Simulation summary

crystal & symmetry & system & theory & remark & result & experiment \\
\hline
(21-31) silver metaniobate surface & R3c & - & GGA-PBEsol & perhaps lowered by a distortion & E_surf 0.82 J/m^2 & - \\
double perovskite Ba2YSbO6 & Fm-3m & - & r²SCAN & - & E_f -2.95 eV/atom & - \\
(01-18) CdInO₂ surface & R-3m & - & r²SCAN & perhaps lowered by a distortion & E_surf 0.03 J/m^2 & - \\
YNiIn2 & Cmcm & (135) surface & RPBE & - & DFT-RPBE adsorption energy E_ads of H -0.42 eV; DFT-RPBE adsorption energy E_ads of O -1.91 eV; difference in energy of adsorption (H minus O) at the GGA-RPBE level 1.49 eV & - \\
RuPt & R-3m & (0001) surface & r²SCAN & - & E_surf 1.27 J/m^2 & - \\
Zr₅CTe₃ & P6₃/mcm & no spin & r²SCAN & - & ρ 7.76 g cm⁻³; cohesive energy 5.54 eV/atom; density of states at the Fermi level 0.495 per eV per atom & - \\
CsCuHfTe₃ & Cmcm & - & r2SCAN+rVV10 & - & G 20 GPa; E-modulus 49 GPa & - \\
Fe2P-type dinickel phosphide & - & - & r²SCAN & - & volume 10.9 Å³ per atom & volume 11.17 Å³/atom (diffraction) \\
ordered MoGa₀.₅Al₀.₅Ge & C2 & - & r²SCAN & - & G 105 GPa; E-modulus 263 GPa & - \\
Ni2CuAl3 & P-3m1 & - & r²SCAN & - & ρ 6.00 g cm⁻³; ΔE vs. competing phases 10 meV per atom; cohesive energy 4.54 eV/atom; density of states at the Fermi level 0.25 per eV per atom & - \\
CaMgSn & Pnma & interstitial H atom & r²SCAN & - & binding energy of a single interstitial H atom -0.28 eV; partial atomic volume of a single added H atom 2.9 Å3; change in total cell magnetisation on addition of one hydrogen atom 0.00 μ_B & - \\
Ti₆Ta₂C₇ & Fm-3m & - & r²SCAN & - & ρ 7.32 g cm⁻³; ΔE vs. competing phases 8 meV per atom; cohesive energy 7.43 eV/atom; density of states at the Fermi level 0.38 per eV per atom & - \\
Li₂Zn₁₁Ni₉Mn₂O₂₄ & P-3m1 & - & r2SCAN+U & the magnetic order is undecided & maximum local moment m_max 4.20 μ_B; net magnetization 0.05 T; energy of the lowest non-ferromagnetic order relative to the ferromagnetic state -7 meV per magnetic atom & - \\
HfNbN₂ & P-3m1 & - & GGA-PBEsol & - & volume 11.2 Å³ per atom & - \\
Mg₆Ti₉N₁₆ & P2/m & - & r²SCAN & - & E_f -1.57 eV/atom & - \\
AgCd₂GaTe₄ & I-42m & interstitial H atom & the study of a defect (r2SCAN+rVV10, against HSE06's band edges) & - & defect formation energy (DFE) with EF at the center of the band gap, under defect-favoring growth conditions 1.74 eV & - \\
Zn₂Al₂S₅ & I-4m2 & - & HSE & - & calculated energy gap 2.57 eV & - \\
Sr₃W₂O₉ & C2/c & neutral O vacancy & HSE & - & change in total cell magnetization due to one vacancy 0.00 μ_B & - \\
KMg₂PTe & C2/m & - & r²SCAN & - & volume 28.4 Å³ per atom & - \\
Zr₆Pd₁₆Zn₇ & Fm-3m & interstitial C atom & r²SCAN & - & binding energy of a single interstitial C atom 1.42 eV; partial atomic volume of a single added C atom -1.2 Å3; change in total cell magnetisation on addition of one carbon atom 0.00 μ_B & - \\
MnFe₃Ga₂ & C2/c & - & r²SCAN & - & E_f -0.09 eV/atom & - \\
KPdAs₂ & P2/m & interstitial H atom & r2SCAN+rVV10 & - & binding energy of a single interstitial H atom -0.46 eV; partial atomic volume of a single added H atom 6.9 Å3; change in total cell magnetisation on addition of one hydrogen atom 0.00 μ_B & - \\
Hf₄Co₇Si₄ & P-43m & - & r²SCAN & - & G 83 GPa; E-modulus 217 GPa & - \\
(122) Mn₂FeRh₄Sn surface & Pmmn & - & r²SCAN & - & workfunction 4.53 eV & - \\
Ba₃Ge₄Te & Pnma & - & HSE & - & calculated direct gap Eg^dir 1.73 eV; calculated band-gap energy (incl. SOC) 1.59 eV & - \\
Li3TaO4 & P2/c & - & HSE & - & E_f -2.58 eV/atom & - \\
hexagonal potassium lanthanum tetrafluoride & P-6 & face: (0 0 1) & r²SCAN & - & (001) surface energy (lowest-energy termination) 0.49 J/m^2 & - \\
(0001) In₂GaN₃ surface & P6₁ & - & r²SCAN & may be polar & E_surf 2.11 J/m^2 & - \\
Al₂WO₆ & P4₂/mnm & neutral O vacancy & r2SCAN+U & - & change in total cell magnetization due to one vacancy 2 μ_B & - \\
TiPtB & P-3m1 & - & r²SCAN & - & magnetization M 0.00 μ_B/atom & - \\
Rb₂LiY₄CuTa₈O₂₈ & C2 & - & HSE & - & E_f -2.99 eV/atom & - \\
LaPt₄Hg & P6₃mc & - & r²SCAN & - & calculated energy gap 0.00 eV & - \\